Simulation summary

Calculations on Pu4BiN3 (Pm-3m) with PET-OMat-S (machine-learned potential) yield an average volume per atom of 20.4 Å3/atom.
Calculations on Y3TiSn2N2 (P3m1) with r2SCAN yield an average volume per atom of 19.0 Å3/atom.
Calculations on Pd7AlGe2 (I4/mmm) with PBEsol yield an average volume per atom of 15.3 Å3/atom.
Calculations on In3AlP3Sb (Pm, no. 6) with r2SCAN yield an average volume per atom of 26.5 Å3/atom.
Calculations on CaFeSb2 (P4/nmm) (at 3 GPa) with PET-OMat-S (machine-learned potential) yield an average volume per atom of 22.4 Å3/atom.
Calculations on TiSe5 (Cmcm, no. 63) (biaxially strained by -1.2% in the (010) plane) with rev-vdW-DF2 yield an average volume per atom of 23.7 Å3/atom.
As measured, Bi (R-3m) has a volume of 35.07 Å³/atom (78 K, diffraction). Calculations on simple cubic Bi with r²SCAN+rVV10 yield an average volume per atom of 34.0 Å3/atom.
With HSE06, we obtain for PtNi3Cu3Al (R3m, no. 160) an average volume per atom of 12.0 Å3/atom.